DFT results

We ran DFT (LDA) on RuNi<sub>3</sub>Sn<sub>4</sub> (R3, No. 146) and found that its formation energy is -0.13 eV/atom.
We ran DFT-PBEsol on B11 TiAg (P4/nmm, No. 129) (-1.5% [100] uniaxial strain) and found that its density of states within about 0.2 eV of the Fermi level is 0.517 states/eV per atom, its mean Fermi velocity is 3.553 10⁵ m/s, its energy relative to the unstrained cell is 2.174 meV/atom and its uniaxial stress, positive in tension is -2.412 GPa.
When SrMg<sub>2</sub>Bi<sub>2</sub> (P-3m1, No. 164) is calculated with PET-OMat-S (machine-learned potential), the elastic constant C44 is 21.61 GPa, the Poisson's ratio (Hill average) is 0.234, the longitudinal speed of sound in a polycrystal is 3.230 km/s, the transverse speed of sound in a polycrystal is 1.903 km/s and the elastic Debye temperature is 196.0 K.
When a two-dimensional (2D) nanosheet of TiSn<sub>3</sub>S<sub>7</sub>Se is calculated with PET-OMat-S (machine-learned potential), the mean in-plane Young's modulus of the sheet is 57.41 N/m.
We ran DFT-PBEsol on NiHgF<sub>3</sub> (Pm-3m, No. 221) (non-spin-polarized) and found that its lattice constant a is 3.958 Å, its density is 8.467 g/cm³ and its mean distance to the nearest neighbour is 2.143 Å.
We ran DFT (LDA) on Pb<sub>2</sub>SnMg<sub>2</sub>S<sub>5</sub> (R3m, No. 160) (remark: doubtful: the gap is so narrow that the bands may be inverted) and found that its mean electron effective mass is 0.29 m_e.
We ran DFT-PBE on CdSnO3 (R32) (at 5 GPa) and found that its theoretical smallest direct gap is 0.506 eV. In the lab, CdSnO3 (Pnma) at ambient pressure shows an optical gap of 3.0 eV (at an unstated temperature).
We ran CHGNet 0.3.0 (machine-learned potential) on HfSnO<sub>4</sub> (Pmn2<sub>1</sub>, No. 31) and found that its volume is 12.7 Å³/atom.
We ran MACE-MPA-0 (machine-learned potential) on KLiO8I2 (R-3m) (remark: without LO-TO splitting) and found that its highest zone-center phonon frequency is 852 cm-1.
When HfW<sub>3</sub>C<sub>2</sub> (P6<sub>3</sub>/mmc, No. 194) (+1% (0001) biaxial strain) is calculated with WC, the theoretical band gap is 0.00 eV.
We ran DFT-PBEsol on Zn<sub>6</sub>S<sub>2</sub>Se<sub>3</sub>Te (Cm, No. 8) and found that its theoretical band gap is 1.06 eV.
We ran PBE0@PBE on ZnPbO2 (P4mm) (at 3 GPa) and found that its theoretical smallest direct gap is 3.434 eV.
We ran HSEsol on TaNbO<sub>5</sub> (Pm, No. 6) (-1% [001] uniaxial strain) and found that its theoretical band gap is 3.37 eV.
We ran PET-OMat-S (machine-learned potential) on ordered Ta<sub>0.5</sub>Nb<sub>0.5</sub>C (Cm, No. 8) (+1% [001] uniaxial strain, lateral dimensions fixed) and found that its energy relative to the unstrained cell is 1.781 meV/atom and its uniaxial stress, positive in tension is 4.947 GPa.
We ran DFT-PBEsol on CuBi (P6<sub>3</sub>/mmc, No. 194) (+2.4% [1-100] uniaxial strain) and found that its mean transverse strain is -0.809 %.
When Y<sub>2</sub>AsPO<sub>8</sub> (I-42d, No. 122) is calculated with MACE-MPA-0 (machine-learned potential), the shear modulus (Hill average) is 13.90 GPa and the Young's modulus (Hill average) is 39.15 GPa.
We ran DFT-r2SCAN on Zr<sub>2</sub>Ti<sub>2</sub>Pt<sub>3</sub>Si<sub>5</sub> (C2, No. 5) (in the unit cell of Zr<sub>2</sub>Ti<sub>2</sub>Ge<sub>3</sub>Si<sub>5</sub>) and found that its mean distance to the nearest neighbour is 2.573 Å and its mean distance from the Pt site to its 14 nearest neighbours is 2.957 Å.
When InGa<sub>2</sub>AlO<sub>6</sub> (R3, No. 146) is calculated with DFT-PBEsol, the shear modulus (Hill average) is 89.58 GPa, the Young's modulus (Hill average) is 234.5 GPa, the elastic constant C11 is 363.0 GPa, the elastic constant C12 is 167.0 GPa and the elastic constant C13 is 120.6 GPa.
When Dy2FeIr2Cu4 (R-3m) is calculated with DFT-PBE, the lattice constant a is 5.220 Å and the lattice constant c is 37.40 Å.
When wurtz-stannite MgCu<sub>2</sub>SiSe<sub>4</sub> (-4.5% [100] uniaxial strain, lateral dimensions fixed) is calculated with DFT-PBEsol, the hole mass (harmonic mean over directions) is 0.390 m_e, the energy relative to the unstrained cell is 14.59 meV/atom and the uniaxial stress, positive in tension is -4.795 GPa.
When Ag<sub>2</sub>PbTe<sub>3</sub> (Cc, No. 9) is calculated with DFT-PBEsol, the formation energy is -0.01 eV/atom.
We ran HSE06@PBE on anatase-type ZrO<sub>2</sub> (+3% (001) biaxial strain) and found that its theoretical smallest direct gap is 5.832 eV. In experiments on unstrained ZrO2 (monoclinic, P21/c), the smallest direct gap is 5.3 eV (electron energy loss spectroscopy).
We ran PBE+D4 on ordered ZnS<sub>0.5</sub>Se<sub>0.5</sub> (P6<sub>3</sub>mc, No. 186) and found that its theoretical band gap is 1.35 eV.
We ran DFT-r2SCAN on ScTaPd<sub>6</sub> (P4/mmm, No. 123) (remark: doubtful: it includes the strain energy of another functional's geometry) and found that its formation energy is -0.69 eV/atom.
When InAl2N3 (P3m1) (+2% uniaxial strain along [11-20]) is calculated with DFT-PBE, the volume is 12.5 Å³/atom.
When BaWO<sub>4</sub> (I4<sub>1</sub>/a, No. 88) (at a pressure of 6 GPa) is calculated with DFT (LDA), the theoretical smallest direct gap is 4.723 eV.
When ordered In<sub>0.5</sub>Al<sub>0.5</sub>Sb (Pmn2<sub>1</sub>, No. 31) (+1.5% (100) biaxial strain) is calculated with DFT-PBEsol (remark: without LO-TO splitting), the highest zone-center phonon frequency is 294 cm-1.
We ran DFT-PBEsol on ZnTlGaO<sub>4</sub> (R3m, No. 160) (+2.25% (10-10) biaxial strain) and found that its lattice constant c is 26.56 Å, its density is 7.658 g/cm³, its mean distance to the nearest neighbour is 2.010 Å, its shortest distance from Ga to its first shell of neighbours is 1.936 Å, its longest distance from Ga to its first shell of neighbours is 1.987 Å and its strain normal to the (10-10) plane is -2.584 %.
We ran DFT-PBEsol on ZrTaCN (P4/mmm, No. 123) and found that its elastic constant C13 is 113.5 GPa, its elastic constant C33 is 621.3 GPa, its elastic constant C44 is 152.7 GPa, its Poisson's ratio (Hill average) is 0.236, its longitudinal speed of sound in a polycrystal is 7.182 km/s and its transverse speed of sound in a polycrystal is 4.223 km/s.
We ran DFT-PBE on A15 V<sub>3</sub>Ga (+2.25% [001] uniaxial strain, lateral dimensions fixed) and found that its mean distance to the nearest neighbour is 2.453 Å, its shortest distance from V to its first shell of neighbours is 2.338 Å and its longest distance from V to its first shell of neighbours is 2.998 Å.
We ran r2SCAN+D3(BJ) on TaNbS2Se2 (P3m1) and found that its formation energy is -1.10 eV/atom.
We ran DFT-PBE on Mg<sub>2</sub>Cd<sub>2</sub>Se<sub>3</sub>Te (Pmm2, No. 25) and found that its volume is 29.9 Å³/atom.